First-principles data

Compound & Space group & Case & experiment & Functional & Remark & Result \\
\hline
cubic NiBr2 & Pa-3, cubic & - & NiBr2 (hexagonal): density = 5.098 g/cm³ & PBEsol & not the ground state; doubtful & theoretical density 6.327 g/cm^3; ⟨dNN⟩ 2.502 Å; lattice parameter a 6.122 Å; mean distance between the nickel site and the 6 closest atoms 2.502 Å \\
tetragonal GaCd2LiSe4 & I-4, tetragonal & - & - & MACE-MPA-0 (machine-learned potential) & - & GH 15.76 GPa; E_Hill 41.26 GPa; elastic modulus C11 49.72 GPa; elastic modulus C12 30.92 GPa; elastic modulus C13 29.22 GPa; elastic modulus C33 47.08 GPa \\
orthorhombic perovskite MnLaO3 & - & - & volume = 12.12 Å³/atom (diffraction) & PET-OMat-S (machine-learned potential) & - & V/N 13 Å³ per atom \\
monoclinic C2N4O4S3 & C2/c, monoclinic & - & volume = 15.61 Å³/atom (293 K, diffraction) & HSE06+D3 & - & V/N 16 Å³ per atom \\
triclinic C12H14Cl4N4O2Pt & P-1, triclinic & 1.5 GPa & - & HSE06+D3(BJ) & - & electron band mass 3.17 m0 \\
Rh2CoGe & I4/mmm & - & - & PBEsol+SOC & - & density of electronic states g(E) within roughly 0.2 eV on either side of the Fermi level 1.012 states/eV per atom; largest atomic spin magnetic moment 1.600 Bohr magnetons; magnitude of the largest atomic orbital magnetic moment 0.112 Bohr magnetons \\
A7 P & R-3m, rhombohedral & +0.5% axial strain in the [1-100] direction & unstrained P (black phosphorus): band gap = 0.3 eV (layered) & PBEsol+D3(BJ) & - & calculated electronic band gap 0.0 eV \\
LaCoGaSi & Cmcm & - & - & PBEsol & - & theoretical density 6.741 g/cm^3; ⟨dNN⟩ 2.547 Å; lattice parameter a 4.122 Å; length of lattice vector b 17.06 Å; length of lattice vector c 4.142 Å; mean distance between the cobalt site and the 5 closest atoms 2.360 Å \\